Simulation summary

Within PET-MAD-S 1.6 (machine-learned potential), rock-salt CaSe (space group Fm-3m) is found to have a volume of 26.2 Å³/atom.

h-NSc was studied in r2SCAN0, where its calculated smallest direct gap equals 3.313 eV. Experiment gives NSc (rock-salt, Fm-3m) a smallest direct gap of 2.1 eV.

Within GW (G₀W₀@PBE), SiGe (space group P3m1) (at 1 GPa) is found to have a calculated smallest direct gap of 1.054 eV.

Within GGA-PBEsol, C6Ta2Ti2VZr (space group P3m1, trigonal) is found to have a density of states within about 0.4 eV of the Fermi level of 0.312 states/eV per atom.

Within SCAN, alpha-NaFeO2 (space group R-3m) (remark: not the ground state; doubtful: it includes the strain energy of another functional's geometry) is found to have a formation energy of -1.80 eV/atom. As measured, it has a formation enthalpy of -698 kJ/mol, or -1.81 eV/atom (trigonal, 298 K).

Within GGA-PBE, FeGeIr2Ni4 (space group P4/mmm, tetragonal) (under biaxial strain of -1.5% in the (100) plane, other dimensions fixed) is found to have a mean distance to the nearest neighbour of 2.504 Å, a shortest distance from Fe to its first shell of neighbours of 2.530 Å and a longest distance from Fe to its first shell of neighbours of 2.569 Å.

Within GGA-PBE, Pb3Si (space group P6_3mc, hexagonal) is found to have a bulk modulus of 30 GPa.

CrMoN2 (space group Pmm2, orthorhombic) ((001) biaxial strain, ε = -1%) was studied in GGA-PBE, where its lattice constant a equals 2.703 Å, its lattice constant b equals 2.766 Å, its lattice constant c equals 4.840 Å, its density equals 8.073 g/cm³, its mean distance to the nearest neighbour equals 2.085 Å and its shortest distance from Cr to its first shell of neighbours equals 2.067 Å.

Within GGA-PBE, a free-standing 2D crystal of GeSb2Te4 (biaxially strained in plane by +1%) (remark: doubtful) is found to have an ionization potential of 4.62 eV.

Within MACE-MPA-0 (machine-learned potential), O2V (space group I4_1/amd, tetragonal) is found to have a volume of 11.6 Å³/atom. In the lab, O2V (P21/c) shows a volume of 9.79 Å³/atom (diffraction).

Within GGA-PBE, C2SiSn (space group P6_3mc, hexagonal) is found to have a bulk modulus of 159 GPa.

MoS2Se2W (space group P-6m2, hexagonal) was studied in GGA-PBE (remark: doubtful: it includes the strain energy of another functional's geometry), where its formation energy equals -0.73 eV/atom.

NaAgH2O2 (space group P21212) (+3% uniaxial strain along [100]) was studied in GGA-PBE, where its electron effective mass equals 1.58 m_e.

Sc3AlN4 (space group Cmmm) was studied in PET-MAD-S 1.6+D3(BJ) (machine-learned potential), where its lowest optical phonon at the zone centre (negative if imaginary) equals 197.1 cm⁻¹.

Within GGA-PBE, Ga2In2SeTe3 (space group Fmm2, orthorhombic) (uniaxial [010] strain of +4.5%, laterally clamped) is found to have an energy relative to the unstrained cell of 5.470 meV/atom and a uniaxial stress, positive in tension of 1.263 GPa.

Within SevenNet-0 (machine-learned potential), O6SbSn2Ta (space group Pmm2, orthorhombic) (remark: without LO-TO splitting) is found to have a highest zone-center phonon of 833 cm-1.